First-principles data

According to HSE06, Ni9Cu2Ag (C2/m, No. 12) (remark: doubtful) has a mean atomic volume of 11.9 Å³ per atom.
According to HSE06, HgMg3O4 (P-4m2, No. 115) has a mean atomic volume of 13.1 Å³ per atom.
According to r²SCAN+SOC, TiGaSi (Cmcm, No. 63) (ε_[010] = -0.8%, uniaxial) has a mean atomic volume of 14.9 Å³ per atom.
According to vdW-DF2, Pd2PtSn (P4/mmm, No. 123) (ε_biax = -3% in the (001) plane) has a mean atomic volume of 18.3 Å³ per atom.
At the r²SCAN level, Mg3Nb2 (R-3m, No. 166) shows a mean atomic volume of 19.8 Å³ per atom.
At the LDA level, SiCl3 (R-3, No. 148) (at a pressure of 6 GPa) shows a mean atomic volume of 20.1 Å³ per atom.
According to r²SCAN+D3(BJ), Mg2GeSe4 (Fd-3m) (at 1.5 GPa) has a mean atomic volume of 22.2 Å³ per atom.
At the SCAN level, half-Heusler HfIrAs shows a mean atomic volume of 18.3 Å³ per atom.
At the rVV10 level, SnSc4Te7 (P-3m1, No. 164) shows a mean atomic volume of 31.2 Å³ per atom.
According to BEEF-vdW, LaAg3Al (Cm) has a mean atomic volume of 22.4 Å³ per atom.
At the GGA-PBEsol level, MgGeAs2O8 (C2/m, No. 12) shows a mean atomic volume of 11.4 Å³ per atom.
At the GGA-PBEsol level, Y2Hf2O7 (yttrium hafnate) (C2/m, No. 12) shows a mean atomic volume of 16.0 Å³ per atom.
According to GGA-PBEsol, NiCu2Al (P4/mmm, No. 123) has a mean atomic volume of 11.5 Å³ per atom.
According to N12, WC-type molybdenum phosphide has a mean atomic volume of 13.9 Å³ per atom. Experimentally, MoP (P-6m2) has a volume of 14.35 Å³/atom (diffraction).
At the GGA-PBEsol level, RbNaCdS2 (I-4m2, No. 119) shows a mean atomic volume of 25.9 Å³ per atom.
At the r²SCAN level, ZnSe (zinc selenide) (R3m, No. 160) shows a mean atomic volume of 22.8 Å³ per atom. As measured, ZnSe (F-43m) has a volume of 22.55 Å³/atom (diffraction).
According to rigid-ion Morse (force field), delafossite copper aluminum oxide (R-3m, No. 166) (ε_biax = -1% in the (11-20) plane) has a mean atomic volume of 9.7 Å³ per atom. In experiments on unstrained CuAlO2 (R-3m), the volume is 10.04 Å³/atom (diffraction).
At the GFN1-xTB (tight binding) level, Si5C3Ge2 (I-4m2, No. 119) (ε_biax = -1.6% in the (001) plane) shows a mean atomic volume of 14.9 Å³ per atom.
At the GGA-PBEsol level, BaPt2Zn2 (I4/mmm) (at 1 GPa) shows a mean atomic volume of 20.1 Å³ per atom.
According to LDA, Rb2SnBr6 (rubidium hexabromostannate) (I4/m, No. 87) has a mean atomic volume of 30.9 Å³ per atom.
At the PET-MAD-S 1.6 (machine-learned potential) level, IrZn2 (P-62m, No. 189) shows a mean atomic volume of 14.4 Å³ per atom.
According to GGA-PBEsol, Mg3ZnO4 (Cmmm, No. 65) (at a pressure of 2 GPa) has a mean atomic volume of 9.3 Å³ per atom.
According to PET-OMat-S (machine-learned potential), TaV2Mo5 (I4/mmm, No. 139) has a mean atomic volume of 15.5 Å³ per atom.
According to PET-OMat-S (machine-learned potential), TiNi4Ga (F-43m, No. 216) has a mean atomic volume of 12.3 Å³ per atom.